{"formula": "TiCoSi", "sg": "No. 62", "case": "(001) plane strained biaxially by -1.6%", "xc": "r²SCAN", "volume [Å^3/atom]": 12.6}
{"formula": "CdHgS2", "sg": "No. 33", "case": "(001) plane strained biaxially by -1.5%", "xc": "GGA-PBEsol", "remark": "doubtful: the gap is so narrow that the bands may be inverted", "orientationally averaged effective hole mass (harmonic average) [m₀]": 0.118}
{"formula": "In5SbTe9", "sg": "No. 157", "xc": "SCAN+rVV10", "ΔEf [eV atom⁻¹]": -0.25}
{"formula": "AgZnSbSe2", "sg": "No. 11", "case": "cell parameters taken from AgHgSbSe2", "xc": "GGA-PBEsol", "computed band gap [eV]": 0.00}
{"formula": "trirutile MgTa2O6", "case": "(001) plane strained biaxially by -4.5%", "xc": "SCAN+rVV10", "orientationally averaged effective hole mass (harmonic average) [m₀]": 1.735}
{"formula": "Sb2CrO2S3", "sg": "No. 139", "case": "collinear AFM, moments changing sign from one (101) plane to the next", "xc": "HSE06", "remark": "doubtful: it includes the strain energy of another functional's geometry", "energy referenced to the state obtained from a ferromagnetic (FM) initial guess [meV per Cr atom]": 30.01}
{"formula": "Hf3Ta4N7", "sg": "C2/m", "xc": "MACE-MPA-0 (machine-learned potential)", "ΔEf [eV atom⁻¹]": -1.33}
{"formula": "BaZrAs2", "sg": "No. 194", "case": "(10-10) plane strained biaxially by -1%", "xc": "PET-MAD-S 1.6 (machine-learned potential)", "ΔE vs. the undeformed cell [meV/atom]": 2.186, "average in-plane stress (tensile positive) [GPa]": -1.344}
{"formula": "CrRh4", "sg": "No. 87", "xc": "GGA-PBEsol", "net magnetization [Bohr magnetons per atom]": 0.26}
{"formula": "Sc2AgZn", "sg": "No. 51", "xc": "GGA-PBEsol", "D(E) averaged from about 0.2 eV below to about 0.2 eV above EF [states/eV per atom]": 0.831}
{"formula": "Y2BiO2", "sg": "I4/mmm", "case": "at 2.5 GPa", "xc": "GGA-PBEsol", "volume [Å^3/atom]": 19.0}
{"formula": "phenanthrene (C14H10)", "case": "at 6 gigapascals", "xc": "optB88-vdW", "volume [Å^3/atom]": 7.5, "experiment": "C14H10 (P21) at ambient pressure: volume 10.09 Å³/atom (diffraction)"}
{"formula": "Pb2TeS", "sg": "No. 123", "xc": "r²SCAN", "ΔEf [eV atom⁻¹]": -0.50}
{"formula": "Fe7GaN2", "sg": "No. 123", "xc": "PET-OMat-S (machine-learned potential)", "remark": "without LO-TO splitting", "highest-frequency Γ mode without LO–TO splitting [1/cm]": 630}
{"formula": "CaScSb2", "sg": "No. 139", "xc": "optB88-vdW", "D(E) averaged from about 0.2 eV below to about 0.2 eV above EF [states/eV per atom]": 0.796}
{"formula": "Rb2NbBr2I4", "sg": "No. 12", "xc": "r²SCAN", "lattice parameter a [Å]": 10.42, "unit-cell edge length b [Å]": 11.77, "c [Å]": 7.767, "mass density [g cm⁻³]": 4.373, "mean nearest-neighbour distance [Å]": 2.917, "β angle of the conventional unit cell [degrees]": 132.1}